{"formula": "C8O4Te2", "sg": "Pnnm", "case": "+3% biaxial strain in the (001) plane, other dimensions held", "xc": "mBJ", "calculated Eg (direct) [eV]": 1.799}
{"formula": "triclinic C₆H₂B₂F₂Se₄", "sg": "#2", "xc": "rev-vdW-DF2", "calculated Eg (direct) [eV]": 2.872}
{"formula": "orthorhombic SrSiOSe₂", "sg": "#19", "xc": "r2SCAN+rVV10", "calculated Eg (direct) [eV]": 3.689}
{"formula": "orthorhombic Cu₂SnS₂Te", "sg": "#44", "xc": "evGW@r2SCAN", "calculated Eg (direct) [eV]": 0.190}
{"formula": "monoclinic C₂₀H₁₄S₂", "sg": "#14", "xc": "DD-RSH-CAM", "calculated Eg (direct) [eV]": 2.776}
{"formula": "C40 chromium disilicide", "sg": "#180", "xc": "AM05", "calculated Eg (direct) [eV]": 0.520, "measured": "smallest direct gap 0.67 eV (optical absorption)"}
{"formula": "BaLa2SnO6", "sg": "R-3", "xc": "evGW0@r2SCAN", "calculated Eg (direct) [eV]": 5.974}
{"formula": "KFeSe2", "sg": "C2/c", "case": "+0.75% biaxial strain in the (001) plane", "xc": "HSE06", "calculated Eg (direct) [eV]": 2.231, "maximum site-projected spin moment [μB]": 3.626, "measured": "unstrained KFeSe2 (C2/c): ordered moment 3 μB (for Fe, give or take 0.2)"}
{"formula": "C7H10N2O2", "sg": "P-1", "case": "at 4 GPa", "xc": "HSE06+D3(BJ)", "calculated Eg (direct) [eV]": 5.620}
{"formula": "monoclinic Ge₂Bi₂Te₅", "sg": "#8", "case": "+0.8% equibiaxial strain in (100)", "xc": "GLLB-SC", "calculated Eg (direct) [eV]": 0.750}
{"formula": "orthorhombic aluminum monoxide", "sg": "#44", "xc": "HSE06", "calculated Eg (direct) [eV]": 3.347, "mh* (harmonic average over directions) [m_0]": 1.301}
{"formula": "triclinic C₁₀H₁₁NTe", "sg": "#2", "case": "at 1 GPa", "xc": "DD-RSH-CAM", "calculated Eg (direct) [eV]": 4.921}
{"formula": "trigonal AlGaN₂", "sg": "#156", "case": "[0001] axis strained uniaxially by -1.2%", "xc": "GW (G0W0@PBE)", "calculated Eg (direct) [eV]": 4.412}
{"formula": "orthorhombic Ag₃Zn₆Ga₂BO₁₂", "sg": "#23", "case": "+2.25% equibiaxial strain in (010)", "xc": "SOGGA11", "calculated Eg (direct) [eV]": 0.203}
{"formula": "monoclinic ZrMoWO₈", "sg": "#8", "case": "at 6 GPa", "xc": "evGW@r2SCAN", "calculated Eg (direct) [eV]": 5.547}
{"formula": "Ag2O3", "sg": "Fdd2", "xc": "HSEsol", "calculated Eg (direct) [eV]": 1.848}
{"formula": "orthorhombic K₂PdS₂", "sg": "#71", "xc": "RS-DDH", "calculated Eg (direct) [eV]": 3.095}
{"formula": "Ba2ZnMoO6", "sg": "Fm-3m", "xc": "HSE06", "calculated Eg (direct) [eV]": 3.714}
{"formula": "rhombohedral Mg₅SSeTe₃", "sg": "#160", "case": "[11̄00] axis strained uniaxially by -2.4%", "xc": "LAK", "calculated Eg (direct) [eV]": 2.375}
{"formula": "rhombohedral Cd₄STe₃", "sg": "#160", "xc": "LDA", "calculated Eg (direct) [eV]": 0.208}
{"formula": "anatase TiO2", "sg": "I41/amd", "case": "+2.25% shear strain between [001] and [110]", "xc": "DD-RSH-CAM", "calculated Eg (direct) [eV]": 4.950, "measured": "unstrained TiO2 (anatase, I41/amd): smallest direct gap 3.98 eV (experiment quoted from earlier work)"}
{"formula": "monoclinic Sr₂BiTaO₆", "sg": "#12", "case": "in the Ba₂BiTaO₆ lattice", "xc": "PBEsol", "calculated Eg (direct) [eV]": 2.565}
{"formula": "tetragonal Pb₄MgSe₂Te₃", "sg": "#107", "xc": "HSE06", "calculated Eg (direct) [eV]": 0.895}
{"formula": "MgNbVO6", "sg": "Cm", "xc": "HSE06", "calculated Eg (direct) [eV]": 4.168, "mh* (harmonic average over directions) [m_0]": 2.016}